First-principles data

crystal & space group & case & expt. & theory & remark & average volume per atom [Å³/atom] \\
\hline
TaMoRh2 & P4/mmm, tetragonal & SL with (m, n) = (2, 2) & - & SevenNet-l3i5 (machine-learned potential) & - & 15.5 \\
CsPbAs & R3m & - & - & DFT (PBEsol) & - & 36.7 \\
LaMn2 & Fd-3m, cubic & - & - & DFT (PBEsol) & not the ground state & 16.6 \\
Nb2Pd & I4/mcm, tetragonal & - & - & r2SCAN meta-GGA & - & 17.4 \\
PdTeSe & P3m1, trigonal & SL with (m, n) = (1, 1) & - & optB88-vdW & - & 23.6 \\
TiCu2 & P6/mmm & - & - & EAM (force field) & - & 14.0 \\
Ti2Ir2SiGe & Pmn21, orthorhombic & - & - & SevenNet-l3i5 (machine-learned potential) & - & 15.2 \\
CuHg2GaSe2S2 & Cm, monoclinic & SL with (m, n) = (2, 2) & - & SevenNet-0 (machine-learned potential) & - & 24.5 \\
Pt2Mo-type MoNi2 & Immm, orthorhombic & - & - & HSE12s & - & 11.8 \\
Ba2ZrNbO6 & P4/mmm, tetragonal & SL with (m, n) = (1, 1) & - & optB88-vdW & - & 14.6 \\
AuIn4Sb & R-3m, rhombohedral & - & - & DFT (PBEsol) & - & 26.8 \\
A-type lutetium oxide & P-3m1, trigonal & - & Lu2O3 (I213): volume = 13.94 Å³/atom (diffraction) & r2SCAN meta-GGA & - & 12.8 \\
LiBSe2 & I-42d, tetragonal & - & - & DFT (PBEsol) & - & 17.4 \\
Hf4Os2Al3In3 & P-6m2 & 1 + 1 superlattice & - & PET-OMAD-S (machine-learned potential) & - & 18.1 \\
Ti2Co4IrPt & P4/mmm & 1 + 1 superlattice & - & PET-OMat-S (machine-learned potential) & - & 12.6 \\
silver indium telluride (AgInTe2) & Pmn21, orthorhombic & - & AgInTe2 (I-42d): volume = 33.02 Å³/atom (diffraction) & optB88-vdW & - & 36.1 \\
Mo2IrCo & I4/mmm, tetragonal & - & - & DFT (PBEsol) & - & 13.6 \\
TaNbWAl & P4mm & 3 + 3 superlattice & - & r2SCAN meta-GGA & - & 16.8 \\
SrTiO3 & Amm2 & - & SrTiO3 (Pm-3m): volume = 11.91 Å³/atom (diffraction) & r2SCAN meta-GGA & doubtful & 12.0 \\
Sn2Sb2O4ICl & Amm2, orthorhombic & - & - & MS2 & - & 19.4 \\
NbW2Al & P4/mmm, tetragonal & - & - & r2SCAN+SOC & - & 16.1 \\
CoNiInSb & Pmn21, orthorhombic & - & - & vdW-DF-C09 & - & 17.0 \\
Cu4Ge2Se3S3 & Pmm2, orthorhombic & SL with (m, n) = (2, 2) & - & PET-OMAD-S (machine-learned potential) & - & 19.5 \\
SrCaAgMg & Pm & 1 + 1 superlattice & - & r2SCAN meta-GGA & - & 32.7 \\